{"compound": "Mo2Co3Si4", "space_group": "Imm2, no. 44", "system": "+2.4% (001) biaxial strain", "method": "PBEsol", "electronic DOS in a window of about ±0.2 eV centered on the Fermi energy [states/eV per atom]": 0.760, "strain energy E_s [meV/atom]": 15.85, "average in-plane stress (σ_xx + σ_yy)/2 (tensile > 0) [GPa]": 7.783}
{"compound": "Mg2ZnCoF8", "space_group": "P-1, no. 2", "system": "applied [100]–[001] shear of +3.38%", "method": "r2SCAN", "avg. NN distance r_NN [angstrom]": 1.982, "shortest bond length from Co to its first coordination sphere [angstrom]": 1.976, "longest Co–X distance (X = first-shell neighbor) [angstrom]": 2.068}
{"compound": "SrZnF4", "space_group": "I41/a, no. 88", "system": "+1.5% (100) biaxial strain", "method": "SCAN", "computed energy gap [eV]": 5.8}
{"compound": "Al5Pt4Mn", "space_group": "P4/mmm, no. 123", "method": "MACE-MPA-0 (machine-learned potential)", "formation energy [eV/atom]": -0.8}
{"compound": "CoNi2Li", "space_group": "P4/mmm", "method": "MS1", "mean atomic volume [Å3/atom]": 11}
{"compound": "RbKCdO2", "space_group": "I4mm, no. 107", "system": "+1.5% (001) biaxial strain", "method": "HSE06", "cell length a [angstrom]": 4.108, "c lattice constant [angstrom]": 14.29, "theoretical density [g/cm³]": 3.704, "avg. NN distance r_NN [angstrom]": 2.270, "shortest bond length from O to its first coordination sphere [angstrom]": 1.967, "longest O–X distance (X = first-shell neighbor) [angstrom]": 1.967}
{"compound": "ordered Ta0.5Nb0.5Zn3", "space_group": "P4/mmm, no. 123", "method": "PBEsol", "mean atomic volume [Å3/atom]": 15}
{"compound": "RbKNaSb", "space_group": "P-6m2, no. 187", "method": "SCAN", "mean atomic volume [Å3/atom]": 39}
{"compound": "ordered Rb1.5KLi0.5P", "space_group": "R-3m, no. 166", "method": "PBEsol", "orientationally averaged effective hole mass (harmonic average) [m₀]": 1.575, "G_Hill [GPa]": 7.98, "polycrystalline Young's modulus (Hill) [GPa]": 20.56, "elastic stiffness coefficient c11 [GPa]": 33.04, "elastic stiffness coefficient c12 [GPa]": 12.95}
{"compound": "C2N2Se3", "space_group": "Pnma, no. 62", "method": "rVV10", "remark": "without LO-TO splitting", "highest optical phonon frequency at Γ [cm^-1]": 2098, "observed": "highest zone-centre phonon = 2130 cm⁻¹ (powder, ATR FT-IR)"}
{"compound": "UGe3", "space_group": "Pm-3m, no. 221", "method": "PBEsol+SOC", "electronic DOS in a window of about ±0.4 eV centered on the Fermi energy [states/eV per atom]": 1.058}
{"compound": "CsVAs2S7", "space_group": "C2, no. 5", "method": "r2SCAN", "mean atomic volume [Å3/atom]": 28}